Simulation summary

We ran rev-vdW-DF2 on W4S2Se5Te [P3m1] (remark: doubtful) and found that its lattice constant c is 26.12 Å.
We ran HSE06+D3(BJ) on Sn4TeS7 [P3m1] (+3% biaxial strain in the (0001) plane, other dimensions held) (remark: doubtful) and found that its directionally averaged hole effective mass (harmonic mean) is 0.578 m0.
When ThBi [P63/mmc] is calculated with optB86b-vdW, the lowest ω_opt(Γ) (< 0 if imaginary) is 80.28 1/cm.
When C8H7BrO2Ru [P-1] (at 2 GPa) is calculated with HSEsol, the computed Eg is 3.64 eV.
We ran LDA on W3GaC2 [P63/mmc] (-2.4% biaxial strain in the (0001) plane, other dimensions held) and found that its N(E) within ~0.4 eV of EF is 0.605 states/eV per atom.
We ran r²SCAN on Ag3TlZrS4 [P-43m] (+0.5% biaxial strain in the (001) plane) (remark: doubtful) and found that its effective mass of electrons is 0.66 m0.
When BaNaBiTe3 [P21/m] is calculated with r²SCAN, the directionally averaged hole effective mass (harmonic mean) is 0.422 m0.
When MgPb3Se4 [P-43m] is calculated with r²SCAN, the ΔEf is -0.65 eV per atom.
When Fe2PtPdNi4 [P4/mmm] is calculated with r²SCAN, the magnetization M is 1.30 μB per atom.
When WTiIr2O8 [Cmm2] (-0.5% biaxial strain in the (100) plane) is calculated with GGA-PBEsol, the energy relative to the unstrained structure is 1.170 meV atom⁻¹ and the ⟨σ∥⟩ (tension positive) is -3.030 GPa.
When Fe3Al2 [Fdd2] (-0.8% biaxial strain in the (010) plane) is calculated with MEAM (force field), the energy relative to the unstrained structure is 1.219 meV atom⁻¹ and the ⟨σ∥⟩ (tension positive) is -1.943 GPa.
When CSe2 [Pa-3] is calculated with TPSS (remark: doubtful: it includes the strain energy of another functional's geometry), the relative energy E_rel (reference: Cmce structure) is 844.8 meV atom⁻¹.
We ran HSE12 on Hf2InP [P63/mmc] and found that its computed Eg is 0.00 eV.
When D019 MoCo3 [P63/mmc] is calculated with GGA-PBEsol, the volume per atom is 11.1 Å^3/atom. Experimentally, MoCo3 (P63/mmc) has a volume of 11.69 Å³/atom (diffraction).
When Ba3SnO4 [Pmm2] is calculated with HSE, the computed lowest direct bandgap is 1.831 eV.
We ran r²SCAN+rVV10 on NiPS3 [C2/m] (+1% uniaxial strain along [100]) and found that its volume per atom is 18.6 Å^3/atom.